Calculated properties

Ir$_2$Mn$_4$O$_9$ in P$\bar{3}$c1 | PBE+U | largest atomic spin magnetic moment: 4.430 μ_B
4H-SiC, external pressure of 9 GPa | GGA-PBEsol | cell length a: 3.040 angstrom | unit-cell parameter c: 9.949 angstrom | crystal density: 3.345 g/cm3 | average nearest-neighbor distance: 1.861 angstrom | shortest C–neighbor distance in the first coordination shell: 1.860 angstrom | longest C–X distance (X = first-shell neighbor): 1.870 angstrom [expt.: SiC (4H, P63mc) at ambient pressure: a = 3.08 Å (may contain about 1 at% Al, X-ray diffraction), density 3.22 g/cm³ (298 K, from lattice parameters)]
pseudobrookite MgTi$_2$O$_5$, -1% isotropic strain within the (100) plane | rigid-ion Morse (force field) | average volume per atom: 11.5 Å³ per atom [expt.: unstrained MgTi2O5 (Cmcm): volume 11.37 Å³/atom (diffraction)]
ordered InGa$_{0.5}$Al$_{0.5}$O$_3$ in R3 | GGA-PBE | ΔE$_f$: -1.95 eV per atom
AlInGa4As6 in No. 8, (001) plane strained biaxially by +2.4% | GGA-PBE | strain energy E$_s$: 11.52 meV atom⁻¹ | average in-plane stress (tensile positive): 2.853 GPa
InB$_2$N$_3$ in C2/m | rev-vdW-DF2 | DOS within ~0.4 eV of E$_F$: 0.077 states/eV per atom
NaFeN in P6$_3$mc, -0.5% isotropic strain within the (10$\bar{1}$0) plane | GGA-PBE | unit-cell parameter c: 9.823 angstrom | crystal density: 4.011 g/cm3 | average nearest-neighbor distance: 2.062 angstrom | shortest Fe–neighbor distance in the first coordination shell: 1.795 angstrom | longest Fe–X distance (X = first-shell neighbor): 1.797 angstrom | perpendicular strain ε$_⊥$ along the (10$\bar{1}$0) normal: 0.349 %
InS, free-standing 2D crystal | GGA-PBEsol | average nearest-neighbor distance: 2.522 angstrom | thickness t measured between outermost atomic centres: 3.113 angstrom | cell length a: 3.881 angstrom | b-axis length: 10.94 angstrom | average S-site bond length (3 nearest neighbors): 2.538 angstrom
γ-Ca$_2$SiO$_4$, -1.2% isotropic strain within the (010) plane | rigid-ion Morse (force field) | average volume per atom: 13.7 Å³ per atom [expt.: unstrained Ca2SiO4 (Pnma): volume 13.72 Å³/atom (diffraction)]
ordered InTe$_{0.5}$S$_{0.5}$ in R$\bar{3}$m | PET-OMat-S (machine-learned potential) | average volume per atom: 26.9 Å³ per atom
PbSc$_2$ZrO$_6$ in R32, external pressure of 16 GPa | GGA-PBEsol | calculated E$_g$: 2.03 eV
Cu$_2$FeSnS$_4$ in Fmm2, +3% isotropic strain within the (100) plane | DFT-LDA | average volume per atom: 18.9 Å³ per atom [expt.: unstrained Cu2FeSnS4 (P-42m): volume 19.84 Å³/atom (diffraction)]